{"formula": "ScYAl2N4", "sg": "Pm", "xc": "PBEsol", "volume [Å^3/atom]": 13.1}
{"formula": "ZrVSe2Te2", "case": "two-dimensional (2D) nanosheet", "xc": "PBEsol", "remark": "doubtful", "electronic density of states near the Fermi level (within about 0.2 eV) [states/eV per atom]": 0.561}
{"formula": "ordered W0.5Mo0.5Se2", "sg": "P-6m2", "xc": "WC", "theoretical band gap E_g [eV]": 0.86, "experiment": "W0.5Mo0.5Se2 (monolayer, P63/mmc): optical gap = 1.57 eV (monolayer, 300 K, photoluminescence)"}
{"formula": "SrCaTi2O6", "sg": "I4mm", "xc": "r²SCAN", "E_f [eV atom⁻¹]": -3.46}
{"formula": "EuAl7Ge3", "sg": "R-3c", "xc": "PBE+U", "magnetic moment per atom [μB/atom]": 0.65}
{"formula": "rhombohedral potassium iodate", "sg": "R3m", "case": "R3m before relaxation", "xc": "r²SCAN", "volume [Å^3/atom]": 17.6, "experiment": "KIO3 (P1): volume = 17.76 Å³/atom (diffraction)"}
{"formula": "CdN4", "sg": "C2/m", "xc": "PET-MAD-S 1.6 (machine-learned potential)", "volume [Å^3/atom]": 11.0}
{"formula": "Dy4Fe3C6", "sg": "R-3m", "xc": "PBE", "lattice constant a [Å]": 5.491, "c-axis length [Å]": 21.40}
{"formula": "CrTiCN", "sg": "R3m", "case": "in the VTiCN lattice", "xc": "AM05", "electronic density of states near the Fermi level (within about 0.2 eV) [states/eV per atom]": 0.812, "mean Fermi velocity ⟨v_F⟩ [10⁵ m/s]": 2.044, "spin polarisation in the vicinity of the Fermi level [%]": 43.34, "largest atomic spin magnetic moment [μB]": 1.385}
{"formula": "Cs2FeGaS4", "sg": "C2", "case": "ε_biax = +3% in the (001) plane, all other strains zero", "xc": "r²SCAN", "magnetic moment per atom [μB/atom]": 0.00}
{"formula": "InGaAlN3", "sg": "Cm", "case": "+3% biaxial strain in the (001) plane", "xc": "PBEsol", "directional harmonic mean hole mass ⟨1/m_h*⟩⁻¹ [m₀]": 0.410, "strain energy [meV per atom]": 19.00, "mean in-plane stress σ_∥ (positive = tensile) [GPa]": 8.090}
{"formula": "Cu2TlTe2", "sg": "I4/mmm", "xc": "PBE", "volume [Å^3/atom]": 25.4}
{"formula": "GaAlAsSb", "sg": "R3m", "xc": "r²SCAN", "directional harmonic mean hole mass ⟨1/m_h*⟩⁻¹ [m₀]": 0.131}
{"formula": "InTe (indium(II) telluride)", "case": "two-dimensional (2D) nanosheet", "xc": "PBE", "mean nearest-neighbour (NN) spacing [Å]": 2.844, "z_max − z_min of the atomic positions [Å]": 5.586, "lattice constant a [Å]": 4.362, "mean bond length between the Te site and its 3 nearest neighbours [Å]": 2.875}
{"formula": "Ba2ZrSnO6", "sg": "P4/mmm", "case": "+1% biaxial strain parallel to (001)", "xc": "rigid-ion Morse (force field)", "remark": "without LO-TO splitting", "highest Γ-point phonon frequency [1/cm]": 790}
{"formula": "Cd2HgH6", "sg": "Immm", "xc": "LDA", "volume [Å^3/atom]": 11.1}